DFT-PBE predicts that SnGe2CSi8 [Cm] has an E_form of 0.20 eV per atom. PET-OMAD-S (machine-learned potential) gives YSc2InN4 [I4/mmm] an E_form of -1.39 eV per atom. DFT-PBE predicts that Mg6SiGe2 [Immm] (remark: doubtful: it includes the strain energy of another functional's geometry) has an E_form of -0.23 eV per atom. MACE-MPA-0 (machine-learned potential) predicts that InAlO3 [Cm] has an E_form of -2.29 eV per atom. MACE-MPA-0 (machine-learned potential) predicts that TiVSi4 [Amm2] has an E_form of -0.44 eV per atom. DFT (LDA) gives Ga4P2SbAs [I-4] an E_form of -0.28 eV per atom. PET-OMat-S (machine-learned potential) gives zinc-blende iron mononitride an E_form of -0.21 eV per atom. DFT (r2SCAN) predicts that rock-salt titanium nitride [Fm-3m] has an E_form of -1.95 eV per atom. Experiment gives it a formation enthalpy of -338 kJ/mol (fcc). PET-MAD-S 1.6 (machine-learned potential) gives Ge8S4TeSe3 [Cm] (remark: doubtful: it includes the strain energy of another functional's geometry) an E_form of -0.18 eV per atom. DFT-PBE gives LaAlH6 [R-3m] (remark: doubtful: it includes the strain energy of another functional's geometry) an E_form of -0.40 eV per atom. DFT-PBEsol gives vacancy-ordered double perovskite rubidium hexachlorostannate an E_form of -1.55 eV per atom. Experimentally, it has a formation enthalpy of -1529 kJ/mol (powder, 298 K, solution calorimetry). MACE-MPA-0+D3(BJ) (machine-learned potential) gives scandium tantalate (ScTaO4) [Pc] an E_form of -3.38 eV per atom. MS2 predicts that OsFeNi2B4 [Pm] (remark: doubtful: it includes the strain energy of another functional's geometry) has an E_form of -0.12 eV per atom. DFT (r2SCAN) gives Be4TiV [F-43m] (remark: doubtful: it includes the strain energy of another functional's geometry) an E_form of -0.28 eV per atom. SevenNet-l3i5 (machine-learned potential) gives PbZrSeS2 [Pm] (remark: doubtful: it includes the strain energy of another functional's geometry) an E_form of -0.98 eV per atom. DFT (LDA) predicts that a 2D slab of In2Ga2TeSe3 (remark: doubtful: it includes the strain energy of another functional's geometry) has an E_form of -0.39 eV per atom.